DFT results

chalcopyrite MgSiP₂, +1% axial strain in the [110] direction
functional: PBEsol
energy relative to the unstrained structure: 0.440 meV/atom
uniaxial normal stress (compression negative): 0.677 GPa

YRhIn₂ in Cmcm, orthorhombic
functional: PBEsol
cell volume per atom: 21.1 Å^3/atom

alpha-quartz GeO₂ in P3₁21, trigonal
functional: TM
cell volume per atom: 13.1 Å^3/atom
measured: volume = 13.54 Å³/atom (298 K, diffraction)

HgSe in P4₂/mnm, tetragonal
functional: MS0
cell volume per atom: 30.8 Å^3/atom
measured: HgSe (F-43m): volume = 28.15 Å³/atom (diffraction)